Calculated properties

A substitutional Ba impurity at the Sr site in Sr₂ScPd₇P₃ (I-4m2) (1/4 substitution) was studied in r2SCAN, where its unit-cell parameter a equals 4.184 Å, its unit-cell parameter c equals 26.94 Å, its ⟨d⟩ from the doped site to its 15 NNs equals 3.254 Å and its ΔV/V (per-atom volumes) equals 1.493 %.

Within r2SCAN, MgCu₂SnSe₄ (P-42m) is found to have a unit-cell parameter a of 5.795 Å and a unit-cell parameter c of 5.716 Å.

In3Te4 (R-3m) was studied in r2SCAN+rVV10, where its unit-cell parameter a equals 4.286 Å and its unit-cell parameter c equals 40.82 Å. Experiment gives it a = 4.27, c = 40.9 Å (hR7).

HfPtNi4 (F-43m) was studied in r2SCAN, where its unit-cell parameter a equals 6.699 Å.

Hf₅In₃ (P6₃/mcm) was studied in r2SCAN, where its unit-cell parameter a equals 8.406 Å and its unit-cell parameter c equals 5.776 Å.

Within r2SCAN, Ti₃CuPt₂ (P4/mmm) is found to have a unit-cell parameter a of 2.812 Å, a unit-cell parameter c of 11.31 Å, a D_calc of 11.10 g/cm3, a mean nearest-neighbour distance of 2.724 Å and an average distance between Cu and its 12 nearest neighbours of 2.723 Å.

Within PBEsol, a substitutional Bi impurity at the Y site (site 2 of 2) in La₂Y₃ScTe₆ (C2/m) (doped with 16.7% bismuth) is found to have a unit-cell parameter a of 19.38 Å, a length of lattice vector b of 4.369 Å, a unit-cell parameter c of 8.608 Å, a ⟨d⟩ from the doped site to its 6 NNs of 3.232 Å and a ΔV/V (per-atom volumes) of 2.144 %.

Within r2SCAN, ordered Ga₀.₅Al₀.₅P₀.₇₅As₀.₂₅ (Pm) is found to have a unit-cell parameter a of 6.755 Å, a length of lattice vector b of 3.901 Å and a unit-cell parameter c of 6.756 Å.

Within r2SCAN+D3(BJ), ordered W₀.₅Mo₀.₅Se₁.₅Te₀.₅ (P-3m1) is found to have a unit-cell parameter a of 3.357 Å and a unit-cell parameter c of 26.65 Å.

Ti2IrPtCu2Al2 (P-4m2) was studied in r2SCAN, where its unit-cell parameter a equals 4.303 Å and its unit-cell parameter c equals 6.091 Å.

Within r2SCAN, Ti₂TaRh₃ (P4/mmm) is found to have a unit-cell parameter a of 2.926 Å and a unit-cell parameter c of 10.54 Å.

A substitutional Si impurity at the P site (next to 3 Al and 1 In) in ordered In₀.₂₅Al₀.₇₅P₀.₅As₀.₅ (P1) (1/12 substitution) was studied in r2SCAN, where its unit-cell parameter a equals 4.013 Å, its length of lattice vector b equals 6.978 Å, its unit-cell parameter c equals 6.970 Å, its ⟨d⟩ from the doped site to its 4 NNs equals 2.463 Å and its ΔV/V (per-atom volumes) equals 0.438 %.

Mo₅RuAgAl (Pmm2) was studied in r2SCAN, where its unit-cell parameter a equals 4.933 Å, its length of lattice vector b equals 4.976 Å and its unit-cell parameter c equals 4.976 Å.

Within r2SCAN+rVV10, TiS₃ (P2₁/m) is found to have a unit-cell parameter a of 4.996 Å, a length of lattice vector b of 3.403 Å and a unit-cell parameter c of 8.817 Å. Experimentally, it has a = 4.948, b = 3.379, c = 8.748 Å (single crystal, single-crystal X-ray diffraction, on the paper's own axes).

Within r2SCAN, O substituting for N in Ga4N2PAs (Pmm2) (25% O) is found to have a unit-cell parameter a of 3.613 Å, a length of lattice vector b of 7.224 Å, a unit-cell parameter c of 4.957 Å, a ⟨d⟩ from the doped site to its 4 NNs of 2.137 Å and a ΔV/V (per-atom volumes) of 1.504 %.

Within r2SCAN, La₂OsRhSi₄ (Pm) is found to have a unit-cell parameter a of 4.273 Å, a length of lattice vector b of 4.137 Å, a unit-cell parameter c of 8.897 Å, a D_calc of 7.431 g/cm3, a mean nearest-neighbour distance of 2.587 Å and an average distance between Os and its 4 nearest neighbours of 2.397 Å.

Within r2SCAN, a substitutional Ge impurity at the As site in In₆P₃As₂Sb (P1) (1/6 substitution) is found to have a unit-cell parameter a of 6.062 Å, a length of lattice vector b of 7.455 Å, a unit-cell parameter c of 8.611 Å, a ⟨d⟩ from the doped site to its 4 NNs of 2.596 Å and a ΔV/V (per-atom volumes) of 0.039 %.

Within r2SCAN, Au substituting for Co in hexagonal MnCoGe (P63/mmc) (1 in 12) is found to have a unit-cell parameter a of 4.094 Å, a unit-cell parameter c of 5.401 Å, a ⟨d⟩ from the doped site to its 11 NNs of 2.721 Å and a ΔV/V (per-atom volumes) of 2.592 %.

Within r2SCAN, Ta₆GaSb (Pm-3) is found to have a unit-cell parameter a of 5.223 Å.

Mn₂Ga₂S₅ (P-3m1) was studied in r2SCAN+rVV10 (remark: not the ground state), where its unit-cell parameter a equals 3.683 Å and its unit-cell parameter c equals 15.26 Å. Measurements on it find a = 3.72 Å (295 K, powder XRD).

Mg2SeTe (P4/mmm) was studied in HSE06, where its unit-cell parameter a equals 4.048 Å, its unit-cell parameter c equals 5.704 Å, its D_calc equals 4.534 g/cm3, its mean nearest-neighbour distance equals 2.852 Å and its shortest interatomic distance equals 2.852 Å.

PdTeI (P4₂/mmc) was studied in r2SCAN, where its unit-cell parameter a equals 7.989 Å and its unit-cell parameter c equals 5.684 Å.

Within HSE06+D3, Ga₂Te₅ (Cmc2₁) is found to have a unit-cell parameter a of 4.149 Å, a length of lattice vector b of 16.18 Å, a unit-cell parameter c of 13.63 Å, a D_calc of 5.641 g/cm3, a mean nearest-neighbour distance of 2.659 Å and an average layer spacing d_avg of 6.817 Å. As measured, Ga2Te5 (tetragonal, I4/m) has a density of 5.85 g/cm³.

A substitutional La impurity at the Ta site in GdTaO₄ (P2/c) (1/4 substitution) was studied in PBEsol, where its unit-cell parameter a equals 5.262 Å, its length of lattice vector b equals 5.450 Å, its unit-cell parameter c equals 5.399 Å, its ⟨d⟩ from the doped site to its 6 NNs equals 2.366 Å and its ΔV/V (per-atom volumes) equals 3.359 %.